Simulation summary

monoclinic NaCo₄F₁₀ in C2/c | r2SCAN+U | total magnetic moment per atom: 0.5 μB per atom
monoclinic CsCrCl₃ in C2/c | r2SCAN+rVV10 | total magnetic moment per atom: 0.0 μB per atom
BaFe4Sb12 in Im-3 | r2SCAN | total magnetic moment per atom: 0.0 μB per atom
monoclinic Ti₂O₂(BO₃) in C2/c | PBE | total magnetic moment per atom: 0.1 μB per atom
monoclinic TaO₂Te in P2₁/m | r2SCAN | total magnetic moment per atom: 0.0 μB per atom
tetragonal UAu₂Si₂ in I4/mmm | PBE | total magnetic moment per atom: 0.0 μB per atom
RaBa2TiS5 in I4/mcm | r2SCAN+rVV10 | total magnetic moment per atom: 0.0 μB per atom
LaYF6 in Pmn21 | r2SCAN | total magnetic moment per atom: 0.0 μB per atom
cubic RuBe₃ in Fm-3m | r2SCAN | total magnetic moment per atom: 0.0 μB per atom
ScAl(OH)6 in R-3 | r2SCAN+rVV10 | total magnetic moment per atom: 0.0 μB per atom
tetragonal EuCuAs in I4₁md | PBE | total magnetic moment per atom: 2.3 μB per atom [experiment: EuCuAs (hexagonal BeZrSi-type, P63/mmc): saturation moment per atom = 2.347 μB (single crystal, in a saturating field, 2 K, magnetometry)]
Ti4Ni2As3 in Amm2 | r2SCAN | total magnetic moment per atom: 0.0 μB per atom
monoclinic KAuHfTe₃ in P2₁/m | r2SCAN | total magnetic moment per atom: 0.0 μB per atom
Na2H(OH) in P2/m | PBE | total magnetic moment per atom: 0.0 μB per atom
monoclinic NiSn₃S₆ in C2/m | r2SCAN | total magnetic moment per atom: 0.0 μB per atom
orthorhombic Zr₃AlN in Cmcm | r2SCAN+rVV10 | total magnetic moment per atom: 0.0 μB per atom
RbSr2Nb3O10 in P4/mmm | HSE06 | total magnetic moment per atom: 0.0 μB per atom
trigonal LaCuZnAs₂ in P3m1 | PBE | total magnetic moment per atom: 0.0 μB per atom
V4C2N in P4122 | r2SCAN | total magnetic moment per atom: 0.0 μB per atom
orthorhombic Ba₂CuReO₆ in Imm2 | r2SCAN | total magnetic moment per atom: 0.0 μB per atom
orthorhombic CsYMgTe₂Se in Cmcm | r2SCAN | total magnetic moment per atom: 0.0 μB per atom
hexagonal CsSiBO₄ in P6₃mc | PBE | total magnetic moment per atom: 0.0 μB per atom
cubic Ti₂FeNi in Fm-3m | PBE | total magnetic moment per atom: 0.0 μB per atom
U3AsN4 in P4/mmm | r2SCAN | total magnetic moment per atom: 0.4 μB per atom
Mn4O5 in I4/m | r2SCAN | total magnetic moment per atom: 0.0 μB per atom
W4Mo4C3 in P2/m | r2SCAN | total magnetic moment per atom: 0.0 μB per atom
tetragonal Y₃Bi₄O₈Br₅ in P4mm | r2SCAN+D4 | total magnetic moment per atom: 0.0 μB per atom
orthorhombic Li₅AsS₄Br₂ in Amm2 | HSE06 | total magnetic moment per atom: 0.0 μB per atom
tetragonal ErRu₂Ge₂ in I4/mmm | PBE (remark: 4f moments left out) | total magnetic moment per atom: 0.0 μB per atom
cubic MnCoSb in Fm-3m | r2SCAN | total magnetic moment per atom: 1.2 μB per atom [experiment: saturation moment per atom = 1.27 μB (Fm-3m superstructure of C1b, stoichiometric bulk sample)]
rhombohedral TaB₃ in R-3m | r2SCAN | total magnetic moment per atom: 0.0 μB per atom
tetragonal PbRe₂O₆ in P4/mmm | r2SCAN | total magnetic moment per atom: 0.0 μB per atom